{"compound": "1T-NbTe2", "space_group": "P-3m1", "system": "-1.6% uniaxial strain along [11-20]", "method": "PBEsol+D3(BJ)-ATM", "N(E) within ~0.2 eV of E_F [states/eV per atom]": 0.627, "average Fermi velocity [10⁵ m/s]": 4.883, "total energy per atom referenced to zero strain [meV per atom]": 1.998, "uniaxial stress (+ tensile, − compressive) [GPa]": -1.789}
{"compound": "titanium monoselenide", "space_group": "#62", "method": "DFT (r2SCAN)", "N(E) within ~0.2 eV of E_F [states/eV per atom]": 0.523}
{"compound": "ordered GaP₀.₂As₀.₈", "space_group": "#44", "system": "(001) in-plane biaxial strain of +1.5%", "experiment": "unstrained GaP0.2As0.8 (alloy, F-43m): band gap = 1.62 eV (300 K)", "method": "r2SCAN+rVV10", "calculated bandgap [eV]": 0.95}
{"compound": "Br1 Cl1 H4 Hg2 N2", "space_group": "#25", "system": "(001) in-plane biaxial strain of +2.4%, no out-of-plane cell relaxation", "method": "LAK", "directional harmonic mean hole mass ⟨1/m_h*⟩⁻¹ [m_0]": 0.954}
{"compound": "Hg2 Pb1 S1 Te2", "space_group": "#44", "system": "at the lattice parameters of PbCd₂STe₂", "method": "hybrid DFT (HSE06)", "calculated bandgap [eV]": 1.11}
{"compound": "yttrium monosulfide", "space_group": "#216", "experiment": "YS (Fm-3m): volume = 20.65 Å³/atom (diffraction)", "method": "PET-OMat-S (machine-learned potential)", "cell volume per atom [A^3/atom]": 28.7}
{"compound": "Cu2 Hf3 Si4", "space_group": "#12", "method": "PET-OMat-S (machine-learned potential)", "remark": "without LO-TO splitting", "highest phonon wavenumber at q = 0 (without LO–TO splitting) [cm-1]": 439}
{"compound": "ordered Mg₀.₅Cd₀.₂₅Zn₀.₂₅S", "space_group": "#156", "method": "DFT (LDA)", "calculated E_g (direct) [eV]": 1.693}